Simulation summary

With DFT-LDA, we obtain for Ag₂Pd₅Sb [#139] (remark: doubtful: it includes the strain energy of another functional's geometry) an E_f of -0.22 eV per atom. With vdW-DF-cx, we obtain for Tl₃Zn₃Ag₂ [#155] an E_f of 0.18 eV per atom. With PET-OMat-S (machine-learned potential), we obtain for ZrSc₂As₃ [#139] an E_f of -1.29 eV per atom. Calculations on MoSnS₄ [#51] with optB88-vdW (remark: doubtful: it includes the strain energy of another functional's geometry) yield an E_f of -0.57 eV per atom. Calculations on Mn3Ga2Si [Cmmm] with DFT (r2SCAN) yield an E_f of -0.19 eV per atom. With DFT (r2SCAN), we obtain for MoSe₂ [#164] (remark: doubtful: it includes the strain energy of another functional's geometry) an E_f of -0.48 eV per atom. In experiments on MoSe2 (P63/mmc), the formation enthalpy is -234.2 kJ/mol (powder, 298.15 K, fluorine-combustion calorimetry). With MACE-MPA-0 (machine-learned potential), we obtain for Cd₂Ni₃Pt₃ [#47] an E_f of -0.06 eV per atom. With DFT (r2SCAN), we obtain for Zn₄Pd₃AgBa₂ [#21] an E_f of -0.44 eV per atom. With r²SCAN+D3(BJ), we obtain for C₆Cl₄F₈N₂O₆ [#2] an E_f of -0.85 eV per atom. With DFT (PBEsol), we obtain for Cu₆ZrY₂ [#191] an E_f of -0.17 eV per atom. Calculations on MnCaAsH [#129] with DFT-LDA (remark: doubtful: it includes the strain energy of another functional's geometry) yield an E_f of -0.67 eV per atom. With DFT (r2SCAN), we obtain for Co₃Mo [#139] an E_f of 0.14 eV per atom. As measured, Co3Mo (P63/mmc) has a formation enthalpy of -21.2 kJ/mol (298 K, solid-electrolyte emf data). With hybrid DFT (HSE06), we obtain for Al₈Ru₂Ni₃Rh₃ [#123] (ordering with P4/mmm symmetry, 67% of pairs unlike) (remark: doubtful: it includes the strain energy of another functional's geometry) an E_f of -1.01 eV per atom. Calculations on Mo3MnSn2C2 [P3m1] with BEEF-vdW (remark: doubtful: it includes the strain energy of another functional's geometry) yield an E_f of 0.03 eV per atom. With DFT-LDA, we obtain for C4H6S4 [P21/c] (remark: doubtful: it includes the strain energy of another functional's geometry) an E_f of -0.08 eV per atom. Calculations on Mn5In2Al [I4/mmm] with rVV10 yield an E_f of 0.15 eV per atom. With DFT-LDA, we obtain for K3AlF6 [I4/mmm] (remark: doubtful: it includes the strain energy of another functional's geometry) an E_f of -3.27 eV per atom. Experimentally, K3AlF6 (I41/a) has a formation enthalpy of -3358.1 kJ/mol. With PET-MAD-S 1.6 (machine-learned potential), we obtain for ZrCu [#8] an E_f of -0.15 eV per atom. With AM05, we obtain for AlGaMn [#131] an E_f of -0.18 eV per atom. Calculations on InNi₄Lu₂Si₃ [#115] with hybrid DFT (HSE06) (remark: doubtful: it includes the strain energy of another functional's geometry) yield an E_f of -0.69 eV per atom. Calculations on Sc₃AsS [#11] with DFT-LDA (remark: doubtful: it includes the strain energy of another functional's geometry) yield an E_f of -1.45 eV per atom. Calculations on BaScRhO6 [P312] with DFT-LDA (remark: doubtful: it includes the strain energy of another functional's geometry) yield an E_f of -2.10 eV per atom. With vdW-DF, we obtain for SnNaH [#11] an E_f of -0.18 eV per atom. Calculations on Pt₈Mg [#139] with vdW-DF-cx (remark: doubtful: it includes the strain energy of another functional's geometry) yield an E_f of -0.26 eV per atom.